Calculated properties

When hexagonal In1 N1 Sn2 [P63/mmc, No. 194] is calculated with GGA-PBEsol, the E_f is 0.2 eV per atom.
When wurtzite GaSb [P63mc, No. 186] ((0001) biaxial strain, ε = -0.5%) is calculated with GGA-PBEsol, the strain along the (0001) plane normal is 0.163 %.
We ran PBE+D3(BJ) on As2P5I3 [Cm] (at 2 GPa) and found that its unit-cell edge length a is 13.94 Å, its b lattice parameter is 3.412 Å, its c-axis length is 10.58 Å, its D_calc is 4.877 g cm⁻³, its avg. NN distance rNN is 2.478 Å and its minimum distance from P to its nearest neighbors is 2.190 Å.
When rhombohedral ordered YIn0.5Ga0.5O3 [R3, No. 146] (at 8 GPa) is calculated with WC, the theoretical Eg is 2.9 eV.
When orthorhombic Co2 Gd2 Ge5 Ir1 [Ima2, No. 46] is calculated with PBE+U, the net magnetic moment μ is 1.4 μ_B/atom.
When rhombohedral ordered SnSi2.5Ge2.5C [R3m, No. 160] is calculated with GGA-PBE, the volume per atom is 20 Å³ per atom.
We ran GGA-PBE on monoclinic Co1 Fe2 Mn1 Pt2 [P2/m, No. 10] and found that its mean Pt-site bond distance (CN = 13) is 2.763 Å.
We ran GGA-PBE on cubic perovskite CaHfO3 [Pm-3m] (at 9 GPa) and found that its volume per atom is 13 Å³ per atom.
When BaNi2GeSi [I4mm] is calculated with LDA, the theoretical Eg is 0.0 eV.
When monoclinic Cd1 Mg1 O3 Zn1 [P21, No. 4] is calculated with MACE-MPA-0+D3(BJ) (machine-learned potential), the G_VRH is 28.96 GPa, the isotropic Young's modulus in the Voigt–Reuss–Hill (VRH) scheme is 79.98 GPa, the ν (Hill average) is 0.381, the speed of sound (longitudinal, polycrystalline) is 5.370 km/s, the polycrystalline transverse sound velocity is 2.355 km/s and the elastic Debye temperature θD is 334.5 K.
We ran PBE+U on monoclinic Co1 Cs2 K1 O3 [P21/c, No. 14] and found that its net magnetic moment μ is 0.0 μ_B/atom.
We ran GFN1-xTB (tight binding) on monoclinic C3 Hf1 N3 Ti5 [Cm, No. 8] ((100) biaxial strain, ε = +1.2%) and found that its volume per atom is 10 Å³ per atom.
As measured, Cs2TeCl6 (Fm-3m) has a volume of 31.65 Å³/atom (diffraction). We ran PET-MAD-S 1.6 (machine-learned potential) on vacancy-ordered double perovskite Cs2TeCl6 and found that its volume per atom is 33 Å³ per atom.
When cubic La1 Na1 O6 Sn2 [Fm-3m, No. 225] is calculated with LDA (remark: doubtful), the hole effective mass mh* harmonically averaged over directions is 1.138 m_e.
We ran GGA-PBE on tetragonal Co1 Ni1 Pt1 Si6 [I4mm, No. 107] and found that its D_calc is 6.315 g cm⁻³, its avg. NN distance rNN is 2.352 Å, its unit-cell edge length a is 3.851 Å, its c-axis length is 17.07 Å and its mean Pt-site bond distance (CN = 8) is 2.501 Å.
We ran GGA-PBE on orthorhombic Ni1 Ru1 [Cmmm, No. 65] and found that its D_calc is 10.40 g cm⁻³, its avg. NN distance rNN is 2.557 Å, its unit-cell edge length a is 2.716 Å, its b lattice parameter is 4.335 Å, its c-axis length is 4.333 Å and its mean Ni-site bond distance (CN = 14) is 2.725 Å.